{"compound": "SrPbSn2O6", "space_group": "I-42m, No. 121", "method": "SCAN", "mean electron mass [m_e]": 0.41}
{"compound": "Mg2CdSbCl3", "space_group": "P4/mmm, No. 123", "method": "PET-OMAD-S (machine-learned potential)", "shear modulus (Hill average) [GPa]": 26.49, "Young's modulus (Hill average) [GPa]": 67.32, "elastic constant C11 [GPa]": 88.17, "elastic constant C12 [GPa]": 18.99, "elastic constant C13 [GPa]": 30.54, "elastic constant C33 [GPa]": 108.4}
{"compound": "Ge4SSe2Te", "space_group": "Pm", "system": "+2% uniaxial strain along [100]", "method": "PBE0@PBE", "computed band gap [eV]": 1.76}
{"compound": "Pd3Ge", "space_group": "Pm-3m, No. 221", "method": "DFT (LDA)", "energy of formation [eV/atom]": -0.42}
{"compound": "ZrTi3Se8", "space_group": "C222, No. 21", "method": "DFT (r2SCAN)", "energy of formation [eV/atom]": -1.18}
{"compound": "RhCo", "space_group": "R-3m", "system": "-1% uniaxial strain along [1-100]", "method": "CHGNet 0.3.0 (machine-learned potential)", "energy relative to the unstrained cell [meV/atom]": 0.544, "uniaxial stress, positive in tension [GPa]": -1.338}
{"compound": "Mn3FeP4", "space_group": "Pm, No. 6", "system": "biaxially strained by +1.5% in the (010) plane", "method": "DFT-PBE", "net moment [μB/atom]": 0.49}
{"compound": "La2MoSbSe2", "space_group": "P-4m2, No. 115", "system": "2 GPa", "method": "DFT-PBE", "density of states within about 0.2 eV of the Fermi level [states/eV per atom]": 0.783}
{"compound": "MgZnGe2O6", "space_group": "Pmc21", "method": "SevenNet-l3i5+D3(BJ) (machine-learned potential)", "volume [Å³/atom]": 9.4}
{"compound": "AlB2Sb3", "space_group": "P3m1, No. 156", "method": "rVV10", "volume [Å³/atom]": 20.7}
{"compound": "BiAsSe2Te", "system": "two-dimensional (2D) nanosheet, biaxial strain ε∥ = +1%", "method": "DFT-PBE", "mean distance to the nearest neighbour [Å]": 2.831, "height between the outermost atoms [Å]": 6.996, "shortest distance from Te to its first shell of neighbours [Å]": 3.004, "longest distance from Te to its first shell of neighbours [Å]": 3.267}
{"compound": "ZrGe3Si2N8", "space_group": "C2, No. 5", "system": "(001)-plane biaxial strain: +3%, cell clamped out of plane", "method": "PET-OMAD-S (machine-learned potential)", "energy relative to the unstrained cell [meV/atom]": 23.84, "mean in-plane stress, positive in tension [GPa]": 10.85}
{"compound": "Mg3Zr2O7", "space_group": "Cmc21", "method": "SevenNet-0 (machine-learned potential)", "lowest optical phonon at the zone centre (negative if imaginary) [cm⁻¹]": 31.30}
{"compound": "MoSSe", "space_group": "P-6m2, No. 187", "system": "sheared by +6.75% between the [11-20] and [1-100] axes", "method": "DFT (LDA)", "hole mass (harmonic mean over directions) [m_e]": 0.779, "energy relative to the unstrained cell [meV/atom]": 21.76, "shear stress [GPa]": 5.620}
{"compound": "HfSi3C2Ge2", "space_group": "P3m1", "method": "PET-OMat-S (machine-learned potential)", "volume [Å³/atom]": 17.2}
{"compound": "PbHgS2", "space_group": "P3m1, No. 156", "method": "mBJ", "computed band gap [eV]": 1.61}
{"compound": "titanium disulfide (TiS2)", "space_group": "P-3m1, No. 164", "system": "lattice fixed to that of SnS2", "method": "r²SCAN+rVV10", "computed smallest direct gap [eV]": 0.583}
{"compound": "ZrCo6Si6", "space_group": "P6/mmm, No. 191", "method": "DFT-PBEsol", "volume [Å³/atom]": 11.8}
{"compound": "InTe", "system": "sheet, +1% biaxial strain in its plane", "method": "PET-OMat-S (machine-learned potential)", "remark": "without LO-TO splitting", "top optical phonon [cm-1]": 190}
{"compound": "indium antimonide (InSb)", "space_group": "Cmcm, No. 63", "method": "DFT-PBEsol", "energy of formation [eV/atom]": -0.02, "measured": "InSb (zincblende, F-43m): formation enthalpy -30.5 kJ/mol (300 K)"}
{"compound": "Ir2CoNi5Si8", "space_group": "Pm", "system": "+4.5% biaxial strain in the (001) plane", "method": "DFT-PBE", "volume [Å³/atom]": 13.4}
{"compound": "GaAlN2", "space_group": "Cm, No. 8", "system": "ordering with Cm symmetry, 50% of pairs unlike", "method": "DFT-PBEsol", "lattice constant a [Å]": 11.55, "lattice constant b [Å]": 3.147, "lattice constant c [Å]": 7.457, "density [g/cm³]": 4.745, "mean distance to the nearest neighbour [Å]": 1.905, "β of the conventional cell [°]": 105.0}
{"compound": "SrBaHf2O6", "space_group": "P4/mmm, No. 123", "system": "ε_[110] = -0.5%, uniaxial", "method": "DFT (LDA)", "energy relative to the unstrained cell [meV/atom]": 0.313, "uniaxial stress, positive in tension [GPa]": -1.298}
{"compound": "WMoO6", "space_group": "Imma", "method": "PET-OMAD-S (machine-learned potential)", "volume [Å³/atom]": 13.9}
{"compound": "SrBiSi2", "space_group": "P4/mmm, No. 123", "system": "0.5 GPa", "method": "PET-OMat-S (machine-learned potential)", "volume [Å³/atom]": 24.4}
{"compound": "Pb2CGe", "space_group": "Cm", "method": "DFT-PBEsol", "density [g/cm³]": 8.733, "mean distance to the nearest neighbour [Å]": 2.421, "lattice constant a [Å]": 13.88, "lattice constant b [Å]": 3.621, "lattice constant c [Å]": 11.47, "β of the conventional cell [°]": 98.91}
{"compound": "gaspéite (nickel carbonate)", "method": "DFT-PBEsol", "density [g/cm³]": 4.507, "mean distance to the nearest neighbour [Å]": 1.442, "lattice constant a [Å]": 4.573, "lattice constant c [Å]": 14.49, "mean distance from the Ni site to its 6 nearest neighbours [Å]": 2.047, "measured": "density 4.3886 g/cm³ (calcite type, 299 K, X-ray), a = 4.598, c = 14.723 Å (calcite type, 299 K, X-ray diffraction)"}
{"compound": "In3GaSbAs3", "space_group": "Pm, No. 6", "method": "HSE03", "remark": "doubtful: the step to a band edge, which was taken from another method's bands, may not hold here", "computed band gap [eV]": 0.00}
{"compound": "fcc gold", "method": "WC", "volume [Å³/atom]": 17.1, "measured": "volume 16.88 Å³/atom (293 K, diffraction)"}
{"compound": "GeSi3", "space_group": "Pm", "system": "-3% biaxial strain in the (001) plane", "method": "Tersoff (force field)", "energy relative to the unstrained cell [meV/atom]": 25.00, "mean in-plane stress, positive in tension [GPa]": -6.682}
{"compound": "OsBC", "space_group": "P-6m2, No. 187", "method": "DFT (LDA)", "volume [Å³/atom]": 9.0}
{"compound": "cubic magnesium hexafluorozirconate", "method": "PET-OMat-S (machine-learned potential)", "volume [Å³/atom]": 16.4}